Simulation summary

| Compound | Symmetry | System | Method | Remark | Result | observed |
|---|---|---|---|---|---|---|
| Ni$_7$PtCoMn$_3$ | Pmm2, No. 25 | - | PBEsol+DMFT | - | largest lasting moment of a d shell in the paramagnet 3.587 μB; largest instantaneous moment of a d shell 3.745 μB | - |
| SnSc$_2$Te | I$\bar{4}$2d, No. 122 | - | HSE | doubtful | mean electron mass 1.24 m_e | - |
| Al$_3$CuRh$_4$ | R$\bar{3}$m, No. 166 | [1$\bar{1}$00] axis strained by +1%, remaining dimensions unchanged | optB88-vdW | - | density of states within about 0.2 eV of the Fermi level 0.363 states/eV per atom | - |
| In$_2$BNAs$_2$ | Imm2, No. 44 | - | GGA-PBEsol | - | volume 18.8 Å³/atom | - |
| Ru$_6$NbTi$_5$ | Immm, No. 71 | - | GGA-PBEsol | - | elastic Debye temperature 477.8 K | - |
| Sc$_2$S$_2$Te | Immm, No. 71 | (001)-plane biaxial strain: -1.5% | GLLB-SC | - | mean electron mass 0.69 m_e | - |
| Lu$_2$C$_2$N$_4$O | C2/c, No. 15 | (001)-plane biaxial strain: -1.5% | PET-OMAD-S (machine-learned potential) | - | volume 10.9 Å³/atom | - |
| Hf$_2$In$_4$GeO$_{12}$ | P1, No. 1 | - | GGA-PBEsol | - | energy of formation -2.26 eV/atom | - |
| AlTi$_4$C$_2$Se | P$\bar{6}$m2, No. 187 | - | PET-MAD-S 1.6 (machine-learned potential) | - | lowest optical phonon at the zone centre (negative if imaginary) 121.8 cm⁻¹ | - |
| cobalt(III) oxide | Ia$\bar{3}$, No. 206 | lattice fixed to that of Mn$_2$O$_3$ | LAK | - | density of states within about 0.4 eV of the Fermi level 0.468 states/eV per atom; spin polarisation near the Fermi level -21.98 %; largest spin moment on one atom 2.912 μB | - |
| NbW$_3$Se$_8$ | P$\bar{6}$m2, No. 187 | - | rev-vdW-DF2 | - | density of states within about 0.4 eV of the Fermi level 0.254 states/eV per atom | - |
| PbSiP2 | P3m1 | - | rev-vdW-DF2 | - | volume 26.2 Å³/atom | - |
| carbon diselenide | Pbcn, No. 60 | - | HSE06+BSE | - | binding energy of the lowest direct exciton 1.996 eV | - |
| Ti$_4$SrBa$_5$O$_{14}$ | Amm2, No. 38 | +1% [001] uniaxial strain | CHGNet 0.3.0 (machine-learned potential) | - | energy relative to the unstrained cell 0.421 meV/atom; uniaxial stress, positive in tension 1.011 GPa | - |
| C$_5$H$_4$N$_2$O$_3$Se$_2$ | P$\bar{1}$, No. 2 | external pressure of 2 GPa | LDA | - | hole mass (harmonic mean over directions) 1.962 m_e | - |
| Pt2In | P63/mmc | - | HSE | - | energy of formation -0.53 eV/atom | - |
| FeRh$_4$La$_2$P$_3$ | P$\bar{4}$m2, No. 115 | - | GGA-PBEsol | - | lowest optical phonon at the zone centre (negative if imaginary) 92.30 cm⁻¹ | - |
| Ga$_5$Mn$_2$ | P4/mbm, No. 127 | -4.5% biaxial strain parallel to (001), zero out-of-plane strain | HSE | - | net moment 0.83 μB/atom | unstrained Ga5Mn2 (P4/mbm): saturation moment per atom 0.3871 μB (magnetisation measurement) |
| Cr$_3$W$_2$N$_5$ | P$\bar{6}$m2, No. 187 | - | PET-OMat-S (machine-learned potential) | - | lowest optical phonon at the zone centre (negative if imaginary) 46.21 cm⁻¹ | - |
| RhKF$_6$ | R$\bar{3}$, No. 148 | - | TM | - | net moment 0.25 μB/atom | - |
| Si$_5$C$_2$Sn$_3$ | Cm, No. 8 | - | MACE-MPA-0 (machine-learned potential) | - | volume 18.8 Å³/atom | - |
| Hf$_2$Ge | I4/mcm, No. 140 | (110)-plane biaxial strain: -1.6% | r2SCAN+SOC | - | density of states within about 0.2 eV of the Fermi level 0.369 states/eV per atom; mean in-plane stress, positive in tension -4.928 GPa | - |
| C$_8$O$_4$Se$_2$ | Pnnm, No. 58 | external pressure of 2 GPa | r2SCAN+D3(BJ) | - | volume 13.4 Å³/atom | C8O4Se2 (Pnnm) at ambient pressure: volume 15.39 Å³/atom (diffraction) |
| SiPH$_6$F | R3m, No. 160 | - | HSE06+D3 | - | calculated smallest direct gap 6.483 eV | - |